Simulation summary

formula, symmetry, system, experimental value, functional, remark, result
In4NP2Bi, "Pmm2, orthorhombic", -, -, DFT-r2SCAN, "doubtful: differences from other cells or methods may come from unequal k-meshes, smearings or other settings; without LO-TO splitting", highest optical phonon frequency at Γ 393 cm-1
Sc3Cd3As3SeS2, "Cm, monoclinic", -, -, DFT-PBEsol, doubtful: it relaxed to a cell whose proportions differ from the given one's by over 8%, longitudinal wave velocity of the polycrystalline aggregate 4.019 km/s; polycrystalline shear wave velocity 1.552 km/s; θD from the mean sound velocity 175.3 K
SrGe2Se3, "P-3m1, trigonal", -, -, SCAN, -, E_f -0.8 eV/atom
α-trisilicon tetranitride, -, under +6.75% shear between [0001] and [11-20], "unstrained Si3N4 (P31c): optical gap 5.6 eV (powder, diffuse reflectance edge)", GFN1-xTB (tight binding), -, computed E_gap 4.6 eV
B12SiC, "R3m, rhombohedral", -, -, BEEF-vdW, -, cell volume per atom 8 Å³/atom
In2CuAgAu2, "C2, monoclinic", -, -, DFT-PBEsol, -, cell parameter a 8.912 angstrom; b-axis length 5.435 angstrom; c-axis length 5.233 angstrom; theoretical density 12.24 g/cm3; mean distance to the closest neighbouring atom 2.706 angstrom; β angle of the conventional unit cell 121.6 deg
NaLi7O4, Imm2, -, -, DFT-r2SCAN, -, E_f -1.8 eV/atom
Ag2HgSiS4, "I-42m, tetragonal", -, -, DFT-PBEsol, -, E_f -0.3 eV/atom